Computed values

Task: estimate the PBEsol result for the point defect Te_As (next to 1 Al and 3 Ga) in Ga₃Al₂As₃Sb₂ (Cm, monoclinic) (1 out of 9).
Answer: computed largest spacing between adjacent energy levels near the Fermi level 0.658 eV and computed HOMO-LUMO energy gap ΔE_HL 0.000 eV

Q: What does HSE06 give for Sc substituting for Y in perovskite YGaO3 (Pnma) (1 in 8)?
A: The computed largest spacing between adjacent energy levels near the Fermi level is 5.760 eV and the computed HOMO-LUMO energy gap ΔE_HL is 5.760 eV.

Q: What does HSE06 give for scheelite-type CaMoO4 (I41/a)?
A: The computed largest spacing between adjacent energy levels near the Fermi level is 4.851 eV and the computed HOMO-LUMO energy gap ΔE_HL is 4.851 eV.
Experiment gives CaMoO4 (I41/a) a band gap of 3.87 eV (powder, optical band gap).

Q: What does r2SCAN give for the point defect V_Se⁰ (next to 3 Cd and 3 Pb) in Pb₂CdSnSe₄ (R3̄m, rhombohedral) (32 atoms/cell)?
A: The computed largest spacing between adjacent energy levels near the Fermi level is 0.256 eV and the computed HOMO-LUMO energy gap ΔE_HL is 0.104 eV.

Q: What does rev-vdW-DF2 give for the point defect Ni_Ag in AgNCO (P2₁/m, monoclinic) (1 out of 8)?
A: The computed largest spacing between adjacent energy levels near the Fermi level is 0.593 eV and the computed HOMO-LUMO energy gap ΔE_HL is 0.593 eV.

Q: What does HSE03 give for the point defect In_Au⁰ in Ba₂AuInO₄ (P4/mmm, tetragonal) (32 atoms/cell)?
A: The computed largest spacing between adjacent energy levels near the Fermi level is 0.685 eV and the computed HOMO-LUMO energy gap ΔE_HL is 0.586 eV.

Q: What does DD-RSH-CAM give for HfS3 (P21/m)?
A: The computed largest spacing between adjacent energy levels near the Fermi level is 2.280 eV and the computed HOMO-LUMO energy gap ΔE_HL is 2.280 eV.
Experimentally, it has a band gap of 2.45 eV (monoclinic P2_1/m, single crystal, UV-VIS absorption).

Task: estimate the TPSSh result for the point defect Sn_Si in SrSiO₃ (Pm3̄m, cubic) (1 out of 8).
Answer: computed largest spacing between adjacent energy levels near the Fermi level 3.729 eV and computed HOMO-LUMO energy gap ΔE_HL 3.729 eV

Task: estimate the SCAN0 result for β′-MoO₃ (P2₁/c, monoclinic).
Answer: computed largest spacing between adjacent energy levels near the Fermi level 3.451 eV and computed HOMO-LUMO energy gap ΔE_HL 3.451 eV
As measured, MoO3 (orthorhombic alpha-MoO3, Pnma) has a band gap of 3.2 eV.

Q: What does optB88-vdW give for P substituting for S (site 2 of 3) in MgCd4S5 (I-4m2) (1 in 15)?
A: The computed largest spacing between adjacent energy levels near the Fermi level is 1.141 eV and the computed HOMO-LUMO energy gap ΔE_HL is 0.000 eV.

Task: estimate the DD-RSH-CAM result for the point defect Sb_P in Ga₃NP₂ (Imm2, orthorhombic) (1 out of 10).
Answer: computed largest spacing between adjacent energy levels near the Fermi level 0.794 eV and computed HOMO-LUMO energy gap ΔE_HL 0.794 eV

Q: What does r2SCAN+rVV10 give for CuH₆N₂Br (C2/c, monoclinic)?
A: The computed largest spacing between adjacent energy levels near the Fermi level is 2.316 eV and the computed HOMO-LUMO energy gap ΔE_HL is 2.316 eV.

Q: What does r2SCAN give for the point defect V_W⁰ in LiInW₂O₈ (C2/c, monoclinic) (48 atoms/cell) (remark: doubtful)?
A: The computed largest spacing between adjacent energy levels near the Fermi level is 1.765 eV.

Task: estimate the HSE06 result for the point defect Gd_Nb in fergusonite YNbO₄ (C2/c, monoclinic) (1 out of 4).
Answer: computed largest spacing between adjacent energy levels near the Fermi level 3.006 eV, computed HOMO-LUMO energy gap ΔE_HL 1.812 eV, net spin magnetic moment per cell 5 Bohr magnetons and highest spin magnetic moment among all atomic sites 6.891 Bohr magnetons
Measurements on undoped YNbO4 (C2/c) find a band gap of 4.1 eV (powder, absorption edge and luminescence excitation).

Task: estimate the HSE06 result for BaSc2Se4O12 (P-1).
Answer: computed largest spacing between adjacent energy levels near the Fermi level 5.638 eV and computed HOMO-LUMO energy gap ΔE_HL 5.638 eV

Q: What does HSE06 give for LiSr₃NbO₆ (R3̄c, rhombohedral)?
A: The computed largest spacing between adjacent energy levels near the Fermi level is 4.883 eV and the computed HOMO-LUMO energy gap ΔE_HL is 4.883 eV.